Computed values

3R-MoSe2, uniaxial strain ∥ [11-20]: -0.75% by PET-OMAD-S+D3(BJ) (machine-learned potential) (remark: without LO-TO splitting) => ω_max(Γ) 355 1/cm [measured: MoSe2 (2H, P63/mmc): highest zone-centre phonon 353 cm⁻¹ (few layers, film, 2 layers, 300 K, confocal Raman)]
Ge2SO3 (P21) by GGA-PBEsol => bulk modulus B 23 GPa